Computed values

compound & space group & system & functional & remark & result & observed \\
\hline
PbAl$_2$Te$_4$ & I422 & - & rev-vdW-DF2 & - & lowest optical-branch frequency at the BZ center (negative for an imaginary mode) -33.88 cm-1 & - \\
ordered Hf$_{0.75}$Zr$_{0.25}$O$_2$ & P$\bar{4}$m2 & - & DFT (PBEsol) & doubtful & total (electronic + ionic) dielectric constant 60.2 & - \\
ordered AlP$_{0.5}$As$_{0.5}$ & R3m & - & DFT (PBE) & - & elastic constant C$_{13}$ 37.28 GPa; elastic constant C$_{33}$ 149.1 GPa; elastic constant C$_{44}$ 38.23 GPa & - \\
TiSi$_2$O$_6$ & C222 & -2.25% biaxial strain in the (100) plane & DFT (PBEsol) & - & a 5.296 Å; b-axis length 9.243 Å; c lattice constant 5.711 Å; crystal density 2.377 g cm⁻³; average nearest-neighbor distance 1.644 Å; minimum distance from O to its nearest neighbors 1.625 Å & - \\
SnSi$_7$C$_5$Ge$_3$ & Pm & - & DFT (PBEsol) & - & volume 13.6 Å3/atom & - \\
WSTe & R3m & +2.25% shear strain between [0001] and [1-100] & PBE+D3(BJ) & - & lowest optical-branch frequency at the BZ center (negative for an imaginary mode) 152.1 cm-1 & - \\
InNbO$_4$ & Cmmm & at 15 GPa & HSE06@PBE & - & calculated VBM–CBM gap 4.30 eV & - \\
ordered Sn$_{0.25}$Ge$_{0.625}$Si$_{0.125}$ & P3m1 & -2.4% biaxial strain in the (0001) plane, other dimensions held & DFT (PBEsol) & doubtful & energy relative to the unstrained structure 15.62 meV atom⁻¹ & - \\
AuCu$_5$Sn$_4$Bi$_2$ & Cm & - & DFT (r2SCAN) & - & D(E) averaged from about 0.4 eV below to about 0.4 eV above E$_F$ 0.363 states/eV per atom & - \\
ordered NiGe$_{0.25}$Si$_{0.75}$ & R3 & - & PET-OMat-S (machine-learned potential) & - & elastic constant C$_{44}$ 24.78 GPa & - \\
SrCaAsI & Pmm2 & on the lattice of SrCaPI & DFT (LDA) & - & calculated E$_g$^dir 0.955 eV & - \\
TiZrO4 & R-3m & - & rigid-ion Morse (force field) & - & volume 10.5 Å3/atom & - \\
GaBP$_2$ & R3m & - & PET-MAD-S 1.6 (machine-learned potential) & without LO-TO splitting & highest optical phonon frequency at Γ 756 cm-1 & - \\
InAlO$_3$ & R3c & -1% uniaxial strain along [1-100] & DFT (PBEsol) & - & volume 10.2 Å3/atom & - \\
AuCo$_4$GaS$_8$ & F$\bar{4}$3m & at 2 GPa & DFT (PBE) & - & calculated E$_g$^dir 0.605 eV & - \\
ordered LiTa$_{0.5}$Nb$_{0.5}$O$_3$ & R3 & R3 order with 50% unlike pairs & DFT (LDA) & - & crystal density 5.615 g cm⁻³; average nearest-neighbor distance 1.881 Å; a 5.175 Å; c lattice constant 29.35 Å & - \\
Ti$_3$Nb$_3$Al$_2$C$_4$ & P$\bar{3}$m1 & - & SevenNet-l3i5 (machine-learned potential) & - & volume 13.3 Å3/atom & - \\
GeZrO$_4$ & Pmn2$_1$ & - & DFT (PBEsol) & - & calculated VBM–CBM gap 1.96 eV & - \\
ordered Sn$_{0.5}$Si$_{0.5}$C & P3m1 & -2.25% biaxial strain in the (0001) plane, other dimensions held & DFT (PBE) & - & calculated VBM–CBM gap 1.57 eV & - \\
GeSi$_2$N$_4$ & Pm & - & PBE+D3(BJ) & - & calculated E$_g$^dir 3.881 eV & - \\
ZnSnN$_2$ & R3m & - & DFT (PBEsol) & without LO-TO splitting & highest optical phonon frequency at Γ 622 cm-1 & - \\
β-Si$_3$N$_4$ & - & +1.2% uniaxial strain along [11-20] & GFN1-xTB (tight binding) & - & energy relative to the unstrained structure 1.189 meV atom⁻¹; stress along the uniaxial loading direction (positive for tension) 2.816 GPa & - \\
cubic SrTiO3 & Pm-3m & +2% uniaxial strain along [001] & GW (G0W0@PBEsol) & - & calculated VBM–CBM gap 3.19 eV & unstrained SrTiO3 (Pm-3m): band gap = 3.1 eV (powder, diffuse reflectance) \\
PbGeI6 & P312 & - & DFT (LDA) & - & calculated VBM–CBM gap 0.00 eV & - \\